DFT results

Within DFT-PBEsol, the (11-20) facet of Al5N2P2As (R3m, No. 160) (5.4 Å thick) is found to have a γ_surf of 0.7 J m⁻².
Within DFT-r2SCAN, the point defect O_N (next to 2 Mo and 4 Ta) in TaMoN2 (Pmm2, No. 25) (with 6.25% oxygen) is found to have an a of 2.875 Å, a unit-cell edge length b of 2.903 Å, a lattice constant c of 5.049 Å, a ⟨d⟩ from the doped site to its 6 NNs of 2.271 Å and a relative variation of the volume per atom of 0.512 %.
Na2PdC2 (P-3m1) was studied in DFT (LDA), where its calculated band-gap energy equals 0.8 eV. In experiments on it, the smallest direct gap is 2.09 eV (powder, diffuse reflectance).
Within r2SCAN+rVV10, the (1 1 0) facet of Ba2YNbO6 (Fm-3m, No. 225) (6.0 Å thick) is found to have an E_vac − E_CBM of 2.6 eV.
The (100) surface of TiVGe2 (Imm2) (6.4 Å film) was studied in PET-MAD-S 1.6 (machine-learned potential), where its γ_surf equals 1.8 J m⁻².
The (100) surface of YRh2Ge2 (I4/mmm) (8.2 Å film) was studied in DFT-r2SCAN, where its electron work function equals 4.2 eV.
Within DFT-PBE, the (11-20) surface of Cd2SSe (R-3m) (8.0 Å film) is found to have a mean nearest-neighbour (NN) spacing of 2.587 Å, a separation of the film's two opposite outermost atomic planes of 6.482 Å and a shortest interatomic distance of 2.546 Å.
InAlO3 (P63/mmc, No. 194) was studied in DFT-PBE, where its calculated largest E_g near the Fermi energy equals 2.413 eV and its calculated occupied-unoccupied gap equals 2.413 eV.
WO2 (R3m, No. 160) was studied in PET-OMAD-S+D3(BJ) (machine-learned potential), where its cell volume per atom equals 11 Å³/atom. In experiments on WO2 (P21/c), the volume is 11.09 Å³/atom (diffraction).
The (110) surface of bcc Fe (Im-3m) (9.9 Å film) was studied in DFT-PBE (remark: doubtful: it includes the strain energy of another functional's geometry), where its γ_surf equals 2.5 J m⁻². Measurements on Fe (Im-3m) find a mean surface energy of 2.1 J/m² (generally measured just below the melting point).
Within DFT-PBE, YScSi2O7 (C2, No. 5) is found to have a cell volume per atom of 12 Å³/atom.
A sheet of ε-InSe (P-6m2) (3 layers) was studied in MACE-MPA-0+D3(BJ) (machine-learned potential), where its energy of cleavage equals 0.3 J m⁻².
Cd substituting for Ga in InGaPAs (P-4m2) (under +1.5% of biaxial strain in the (001) plane (on the ordered crystal's own axes), 1 in 8) was studied in PET-OMAD-S (machine-learned potential), where its ΔE_sub equals 0.9 eV.
Within PET-OMat-S (machine-learned potential), a neutral H interstitial in Ge3C (P3m1) (36-atom cell, Ge-rich) is found to have a formation enthalpy of 0.0 eV.
Within SevenNet-l3i5 (machine-learned potential), the point defect Bi_Ge in ordered Si0.5Ge0.125Sn0.375 (Cm, No. 8) (1/4 substitution) is found to have a ΔE_sub of 0.9 eV.
The (1 0 0) facet of RuCuAl4 (P4/nmm, No. 129) (4.1 Å thick) was studied in SevenNet-0 (machine-learned potential), where its γ_surf equals 1.2 J m⁻².